DFT results

Bi₃Te₂S₂ (C2/m)
functional: OFR2
volume: 32.3 Å^3/atom

Ti2MoWAg6Al6 (Fmmm), +2.4% uniaxial strain along [010]
functional: EAM (force field)
volume: 17.3 Å^3/atom

wurtzite manganese selenide
functional: HSE06 hybrid DFT
remark: not the ground state
volume: 26.5 Å^3/atom
measured: volume 24.70 Å³/atom (diffraction)

Hg3PdGa2Al3 (P-62m)
functional: r2SCAN-L
volume: 19.5 Å^3/atom

Ir₃Sn₄ (C2/m), uniaxial [100] strain of -3.6%
functional: GGA-PBEsol
volume: 19.6 Å^3/atom

TiMo3 (R-3m), -1.5% biaxial strain in the (11-20) plane
functional: r2SCAN meta-GGA
volume: 15.4 Å^3/atom

B1 magnesium sulfide
functional: AFQMC
volume: 17.4 Å^3/atom
measured: volume 17.61 Å³/atom (diffraction)

In5NAs3Sb (R3m)
functional: r2SCAN meta-GGA
volume: 27.0 Å^3/atom

HfTa (Pm-3m), ε_biax = -1.5% in the (001) plane
functional: HSEsol
volume: 19.6 Å^3/atom

copper(II) fluoride (Pa-3)
functional: PET-OMat-S (machine-learned potential)
volume: 10.7 Å^3/atom
measured: CuF2 (P21/c): volume 11.57 Å³/atom (diffraction)

SrRuFeO₆ (P-31c), ε_biax = -3% in the (0001) plane
functional: GGA-PBEsol
remark: doubtful
volume: 12.5 Å^3/atom

Ir₅Pt₃Ni₂ (Cm), Cm-type order, 52% pairs of dissimilar atoms
functional: GGA-PBEsol
volume: 13.7 Å^3/atom

orthorhombic potassium niobate, at 7.5 GPa
functional: r2SCAN meta-GGA
volume: 12.4 Å^3/atom
measured: KNbO3 (Amm2) at ambient pressure: volume 12.94 Å³/atom (diffraction)

Sr₄CuAg₃Zn₂ (Cm)
functional: HSE06 hybrid DFT
volume: 27.7 Å^3/atom

AgNCO (P2₁/m), at 3 GPa
functional: r2SCAN+D3(BJ)
volume: 12.9 Å^3/atom
measured: AgNCO (P21/m) at ambient pressure: volume 14.89 Å³/atom (diffraction)

ordered In₀.₆Ga₀.₄As₀.₄Sb₀.₆ (Cm)
functional: GGA-PBEsol
volume: 29.5 Å^3/atom